Computed values

Calculations on ordered Cd$_{0.2}$Zn$_{0.8}$Se (space group I$\bar{4}$m2, no. 119) with HSE06 yield a calculated lowest direct bandgap of 2.068 eV. Measurements on Cd0.2Zn0.8Se (alloy, zincblende, F-43m) find a band gap of 2.37 eV (film, 300 K, spectroscopic ellipsometry).

With DSH, we obtain for ordered CdS$_{0.8}$Te$_{0.2}$ (space group I$\bar{4}$, no. 82) a calculated lowest direct bandgap of 2.265 eV. Experiment gives CdS0.8Te0.2 (alloy, wurtzite, P63mc) an optical gap of 2.0 eV (film, direct allowed transition, optical transmission).